Calculations on ordered Ge0.25Si0.75 (R3m, no. 160) with HSE06@PBE yield a calculated band-gap energy of 1.06 eV. With r2SCAN, we obtain for the (001) surface of β-iron monoboride (Pnma, no. 62) (film 4.0 angstroms in thickness) a work function φ of 4.71 eV. When FeB (Pnma) is measured, the work function is 3.6 eV. Calculations on a bismuth dopant on a selenium site (Bi_Se) (site 1 of 4) in WSSe (P3m1, no. 156) (site fraction 1/12) with PET-OMat-S+D3(BJ) (machine-learned potential) yield an energy of substitution of 1.97 eV. With PET-OMat-S (machine-learned potential), we obtain for the (11-20) surface of CaAl2PbSi (P3m1, no. 156) (film 8.7 angstroms in thickness) a surface energy σ of 0.54 J/m2. With PBEsol, we obtain for ordered SnS1.25Te0.75 (R3m, no. 160) a mean density of states in a window of roughly ±0.4 eV centred on EF of 0.259 states/eV per atom. Calculations on phosphorus at a substitutional site (P_Sn) in lonsdaleite-type tin (site fraction 1/36) with PBEsol yield a unit-cell parameter a of 4.596 angstrom, a unit-cell edge length c of 7.530 angstrom, a ⟨d⟩ from the doped site to its 4 NNs of 2.655 angstrom and a volume change per atom of -1.267 %. With MACE-MPA-0 (machine-learned potential), we obtain for Cs2Se3 (Cmc21, no. 36) a cell volume per atom of 41.5 A^3/atom. In the lab, it shows a volume of 37.86 Å³/atom (diffraction). With r2SCAN+rVV10, we obtain for a nanosheet of GeBiAsSe4 (remark: doubtful) an ionization potential of 5.01 eV.